First-principles data

KSeO2F (potassium fluoroselenite) (space group P21/m, no. 11) (-0.8% [100] uniaxial strain) was studied in GW (G0W0 from r²SCAN), where its computed min. direct gap equals 7.129 eV.
MgB2C2 (space group Pnnm, no. 58) (at 10 GPa) was studied in HSE06 hybrid DFT, where its computed min. direct gap equals 2.613 eV.
Within HISS, CaIn2SnO6 (space group R3, no. 146) ((10-10) in-plane biaxial strain of +0.75%) is found to have a computed min. direct gap of 4.284 eV.
ZnN6 (space group P21/c) (-1% biaxial strain in the (001) plane) was studied in Hartree-Fock, where its computed min. direct gap equals 12.92 eV.
Within RS-DDH, AgAlSe2 (silver aluminum selenide) (space group P42/m, no. 84) is found to have a computed min. direct gap of 4.160 eV. Experimentally, AgAlSe2 (I-42d) has a band gap of 2.55 eV.
BeAg2GeO4 (space group I-4, no. 82) was studied in r2SCAN meta-GGA, where its computed min. direct gap equals 1.316 eV.
AgGaP2Se5S (space group P1, no. 1) was studied in GW (G0W0 from PBEsol), where its computed min. direct gap equals 1.669 eV.
Zn6S3SeTe2 (space group P3m1, no. 156) was studied in HSE06 hybrid DFT, where its computed min. direct gap equals 1.186 eV and its hole eff. mass (directional harmonic avg.) equals 0.325 m_0.